DFT results

Compound, Symmetry, Method, Average volume per atom [Å³ per atom], lab value
Br3CaH4N, "P21, no. 4", r2SCAN+rVV10, 18.0, -
BMnTa, "P-62m, no. 189", r2SCAN, 10.9, -
C15H11I2MnN3, "C2/c, no. 15", r2SCAN+rVV10, 12.2, -
Ag3AuCa, "I4mm, no. 107", r2SCAN, 21.5, -
Ca6AsN2I3, C2/m, r2SCAN+rVV10, 24.9, -
Co2Sn5, "C2/c, no. 15", r2SCAN, 19.9, -
Mo6S8Sc, "R-3, no. 148", r2SCAN, 17.7, -
ZrNiCu4, F-43m, r2SCAN, 13.0, -
B2Nb2Ru5Sb, "P4/mbm, no. 127", r2SCAN, 13.3, -
HfNi5P2, "Immm, no. 71", r2SCAN, 12.0, -
Ca2CuIrO6, P-1, r2SCAN+U, 11.7, -
ordered Cs1.5K0.5MoS4, "P-3m1, no. 164", r2SCAN+rVV10, 33.0, -
Ag2Au5Ga, "Pbam, no. 55", r2SCAN, 17.3, -
Na2NdSe4Y, "P2/m, no. 10", r2SCAN+rVV10, 26.0, -
BiIn3, "Immm, no. 71", r2SCAN+rVV10, 27.6, -
Mn2Ru5, "C2/c, no. 15", r2SCAN, 13.4, -
Ca2Ir2Mn, "Immm, no. 71", r2SCAN, 20.7, -
YAu8In2, C2/m, r2SCAN, 19.1, -
AmS2Tl, "R-3m, no. 166", r2SCAN+rVV10, 26.6, -
Ca13Zn2, "P-1, no. 2", r2SCAN, 38.5, -
AcAu2Ge2Sc, "P-3m1, no. 164", r2SCAN, 22.1, -
C4H8Br4Si, P-421c, r2SCAN+rVV10, 14.6, volume 15.38 Å³/atom (diffraction)
CuSr3, "Pnma, no. 62", r2SCAN, 41.3, -
NbO6Sr2Zr, "P4/mmm, no. 123", r2SCAN, 13.7, -